DFT results

HSE12 run on Hg5MgSe5Te (space group Pmm2, No. 25) finished: calculated smallest direct gap = 0.507 eV
rVV10 run on C26H20N2O4Te4 (space group C2/c) finished: calculated smallest direct gap = 0.869 eV
hybrid DFT (HSE06) run on Pb3HgS4 (space group P-43m) finished: calculated smallest direct gap = 1.940 eV, directional harmonic mean hole mass ⟨1/mh*⟩⁻¹ = 0.775 m_0
hybrid DFT (HSE06) run on BaLa2Nb2O9 (space group I4/mmm, No. 139) finished: calculated smallest direct gap = 3.185 eV
hybrid DFT (HSE06) run on orthorhombic SnSe (space group Pnma, No. 62), under +2.25% shear between [010] and [001] finished: calculated smallest direct gap = 1.407 eV [measured: unstrained SnSe (Pnma): smallest direct gap 1.3 eV (bulk)]
HSE06+D3(BJ) run on ordered ZrI2Br0.5Cl0.5 (space group Pm, No. 6) finished: calculated smallest direct gap = 1.050 eV
hybrid DFT (HSE06) run on alpha-cristobalite GeO2 (space group P41212), +2.4% biaxial strain in the (100) plane finished: calculated smallest direct gap = 5.524 eV, directional harmonic mean hole mass ⟨1/mh*⟩⁻¹ = 2.812 m_0, energy relative to the unstrained structure = 2.365 meV per atom, mean in-plane stress (negative in compression) = 1.157 GPa [measured: unstrained GeO2 (rutile, P42/mnm): band gap 4.6 eV (single crystal, spectroscopic ellipsometry)]
TPSSh run on Rb2KAu3Bi2 (space group R-3m) finished: calculated smallest direct gap = 1.634 eV
hybrid DFT (HSE06) run on Ru4Si3Ge (space group R3), +1.2% uniaxial strain along [1-100] finished: calculated smallest direct gap = 0.821 eV, energy relative to the unstrained structure = 1.881 meV per atom, longitudinal stress in uniaxial tension (+) or compression (−) = 3.761 GPa
hybrid DFT (HSE06) run on AsOF (space group P4_12_12, No. 92) finished: calculated smallest direct gap = 3.686 eV
CAM-B3LYP run on C28H14Cl2N4 (space group P-1), +2.25% biaxial strain in the (001) plane, other dimensions held (remark: doubtful: the k-mesh, or the interpolation on it, may be too coarse) finished: calculated smallest direct gap = 1.766 eV
DFT (r2SCAN) run on Ag2ZnBr2I2 (space group P1, No. 1) finished: calculated smallest direct gap = 2.474 eV
r²SCANh run on wurtzite ZnO (space group P6_3mc, No. 186), (10-10)-plane biaxial strain: +2.4% finished: calculated smallest direct gap = 1.972 eV [measured: unstrained ZnO (wurtzite, P63mc): band gap 3.2 eV]
evGW@r²SCAN run on Li2CdTe2 (space group P2_1/m, No. 11) finished: calculated smallest direct gap = 1.866 eV
hybrid DFT (HSE06) run on Cu2CdGeSe2Te2 (space group Fmm2), -2.4% uniaxial strain along [100] (remark: doubtful) finished: calculated smallest direct gap = 0.577 eV
HSE06@PBE run on Ag2PtF6 (space group P-3m1, No. 164) finished: calculated smallest direct gap = 3.987 eV
DFT (r2SCAN) run on kesterite Cu2ZnSnSe4, under uniaxial strain of -3% in the [100] direction (remark: doubtful: the gap is so narrow that the bands may be crossed or inverted) finished: calculated smallest direct gap = 0.061 eV [measured: unstrained Cu2ZnSnSe4 (I-4): band gap 0.98 eV (powder, diffuse reflectance)]
DD-RSH-CAM run on C2H6N4Se2 (space group P2_1/c, No. 14), pressure: 3 GPa finished: calculated smallest direct gap = 2.661 eV
hybrid DFT (HSE06) run on InAl3P4 (space group Amm2) finished: calculated smallest direct gap = 2.186 eV, directional harmonic mean hole mass ⟨1/mh*⟩⁻¹ = 0.328 m_0
hybrid DFT (HSE06) run on CuLi2InF6 (space group R3, No. 146) finished: calculated smallest direct gap = 2.169 eV
GFN1-xTB (tight binding) run on HfTi7O16 (space group P1), -1% uniaxial strain along [001] finished: calculated smallest direct gap = 2.047 eV
r²SCAN0 run on AgS2TaO7 (space group Cmcm, No. 63) finished: calculated smallest direct gap = 4.562 eV
revPBE0 run on C5H5N3O (space group P-1, No. 2), pressure: 8 GPa finished: calculated smallest direct gap = 4.197 eV
r²SCAN-L run on C8H20AuF6N4P (space group C2/m, No. 12), pressure: 1 GPa (remark: doubtful: the k-points may have missed a band edge, or a crossing of bands) finished: calculated smallest direct gap = 3.670 eV
B3LYP run on Ba3Sr5Ti8O24 (space group P4/mmm) finished: calculated smallest direct gap = 3.518 eV
HSE12s run on YbHOSe (space group P2_1/m, No. 11) (remark: 4f levels left out) finished: calculated smallest direct gap = 3.773 eV
GW (G0W0 from PBE) run on HfSiO4 (space group F-43m, No. 216), under uniaxial strain of +1.2% in the [110] direction finished: calculated smallest direct gap = 7.040 eV
PBE0-1/3 run on ordered CsMg0.5Cd0.5Sb0.75As0.25 (space group Fmm2, No. 42), pressure: 1.5 GPa finished: calculated smallest direct gap = 2.076 eV
GAM run on NaZrPO5 (space group C2/c, No. 15), (001)-plane biaxial strain: +3.6% finished: calculated smallest direct gap = 4.064 eV
TASK run on LiAgAl2Se4 (space group I-4, No. 82), using the LiAgGa2Se4 cell parameters finished: calculated smallest direct gap = 3.761 eV
PBE0 run on B5AlN4P2 (space group R3, No. 146) finished: calculated smallest direct gap = 4.275 eV
hybrid DFT (HSE06) run on PbCd6Te7 (space group R3m, No. 160) finished: calculated smallest direct gap = 1.621 eV